formula & symmetry & case & method & remark & result & experiment \\
\hline
hcp technetium & - & - & DFT-PBEsol & - & density of states within about 0.2 eV of the Fermi level 1.007 states/eV per atom; mean Fermi velocity 5.339 10⁵ m/s; melting point 2488 K & melting point 2430 K (CRC Handbook value) \\
TaWO$_{4}$ (tantalum tungsten oxide) & I$\bar{4}$m2 & - & MS2 & - & density of states within about 0.2 eV of the Fermi level 0.223 states/eV per atom & - \\
L11 NiCu & R$\bar{3}$m & - & DFT-PBEsol & doubtful & density of states within about 0.2 eV of the Fermi level 0.842 states/eV per atom; spin polarisation near the Fermi level -28.69 % & - \\
MnFe2Si & Fm-3m & - & DFT-PBEsol & - & density of states within about 0.2 eV of the Fermi level 0.995 states/eV per atom; mean Fermi velocity 1.343 10⁵ m/s; spin polarisation near the Fermi level 98.06 %; largest spin moment on one atom 2.401 μB & - \\
HfSeTe & - & 2D form, using the MoSeTe cell parameters & DFT (LDA) & - & density of states within about 0.2 eV of the Fermi level 0.409 states/eV per atom & - \\
multilayer Ti$_{3}$C$_{2}$ MXene & - & - & rSCAN & - & density of states within about 0.2 eV of the Fermi level 0.325 states/eV per atom & - \\
ordered CoSi$_{0.5}$Ge$_{0.5}$ & P4/mmm & uniaxially strained by -2% along [110] & DFT-PBEsol & - & density of states within about 0.2 eV of the Fermi level 0.695 states/eV per atom; mean Fermi velocity 3.416 10⁵ m/s; spin polarisation near the Fermi level -37.00 %; largest spin moment on one atom 0.556 μB & - \\
Ti-Ru-Al compound Ti$_{3}$Ru$_{2}$Al$_{3}$ & Pmm2 & uniaxial ε_[100] = +1.6%, ε$_{⊥}$ = 0 & DFT-PBE & - & density of states within about 0.2 eV of the Fermi level 0.830 states/eV per atom; spin polarisation near the Fermi level -4.39 %; largest spin moment on one atom 0.308 μB; energy relative to the unstrained cell 2.104 meV/atom; uniaxial stress, positive in tension 3.023 GPa & - \\
MnFePt6 & P4/mmm & - & revTPSS & doubtful & density of states within about 0.2 eV of the Fermi level 0.734 states/eV per atom & - \\
Pb4As & I4/mmm & - & AM05 & - & density of states within about 0.2 eV of the Fermi level 0.495 states/eV per atom & - \\
Ti3Nb2C2N3 & R3m & - & DFT-PBE & - & density of states within about 0.2 eV of the Fermi level 0.415 states/eV per atom & - \\
CuZnAsBr & - & 2D form & DFT-PBEsol & - & density of states within about 0.2 eV of the Fermi level 0.240 states/eV per atom & - \\
Ta3W3N4 & P4mm & - & WC & - & density of states within about 0.2 eV of the Fermi level 0.284 states/eV per atom & - \\
IrAsI & - & 2D form, strained +1.5% along both in-plane axes & DFT (LDA) & - & density of states within about 0.2 eV of the Fermi level 0.819 states/eV per atom; energy relative to the unstrained cell 4.248 meV/atom; mean in-plane stress, positive in tension 1.213 N/m & - \\
NbSiC$_{2}$ & R3m & - & DFT-PBEsol & - & density of states within about 0.2 eV of the Fermi level 0.455 states/eV per atom; mean Fermi velocity 3.433 10⁵ m/s & - \\
Ta$_{4}$GeC$_{3}$ & P$\bar{4}$3m & - & revTPSS & - & density of states within about 0.2 eV of the Fermi level 0.363 states/eV per atom & - \\